Simulation summary

α-caesium perrhenate (I41/amd) by PBEsol => formation enthalpy -1.86 eV per atom [lab value: CsReO4 (Pnma): formation enthalpy -1076 kJ/mol (298 K)]
CrZrCN (P4/mmm) by MACE-MPA-0 (machine-learned potential) => formation enthalpy -0.70 eV per atom
Zn3SeTe2 (C2/m) by PBEsol => cell volume per atom 21.3 Å³ per atom
MnFeO3 (R3c), under 12 GPa by PBE+U (remark: doubtful) => N(E) within ~0.2 eV of EF 0.443 states/eV per atom, DOS spin polarization near EF -18.21 %
W2MoO9 (Cmmm), under biaxial strain of +1.2% in the (001) plane by PBE (remark: doubtful: the gap is so narrow that the bands may be inverted) => electron band mass 0.24 m₀
scandium(III) nitride (Fm-3m), at the lattice parameters of InN by PW91 => calculated electronic band gap 0.19 eV [lab value: unstrained ScN (Fm-3m): band gap 0.9 eV]
calcite-type vanadium(III) borate by PW91 => calculated electronic band gap 0.00 eV
AgFeF4 (Cmmm), -1.5% uniaxial strain parallel to [100] by PBE+rVV10L+U => highest spin moment of any atom 4.432 Bohr magnetons
WSe2, sheet, -1% biaxial strain in its plane by PBEsol => E_vac − E_CBM 3.49 eV
Cd2SSe (Pmn21) by PBEsol => ρ 5.268 g/cm^3, average nearest-neighbour interatomic distance 2.552 Å
KInSn (F-43m) by PBE => lowest Γ-point phonon frequency excluding acoustic modes (imaginary reported as negative) 105.1 1/cm
ScInO3 (R3c) by PBEsol => cell volume per atom 12.2 Å³ per atom
Na2MnTiF8 (I-4) by PBE+U => formation enthalpy -3.26 eV per atom
Mn2GaAl2Ge (P4mm) by PBE => N(E) within ~0.2 eV of EF 0.299 states/eV per atom, DOS spin polarization near EF -6.54 %, highest spin moment of any atom 2.001 Bohr magnetons
SnSiO4 (C2), +1% uniaxial strain parallel to [010] by PBE => reciprocal of the direction-averaged inverse hole effective mass 1.988 m₀, strain-induced change in total energy 0.161 meV atom⁻¹, uniaxial stress σ (positive in tension) 0.492 GPa
PdBi (P63/mmc) by vdW-DF-cx => cell volume per atom 22.3 Å³ per atom [lab value: volume 22.04 Å³/atom (diffraction)]